{"formula": "CaSc₂HfO₆", "sg": "R3̄, rhombohedral", "xc": "MS1", "calculated VBM–CBM gap [eV]": 5.01}
{"formula": "L12 NbRh₃", "case": "-2% isotropic strain within the (111) plane", "xc": "r²SCAN+SOC", "volume per atom [Å³/atom]": 14.0, "measured": "unstrained NbRh3 (Pm-3m): volume = 14.34 Å³/atom (diffraction)"}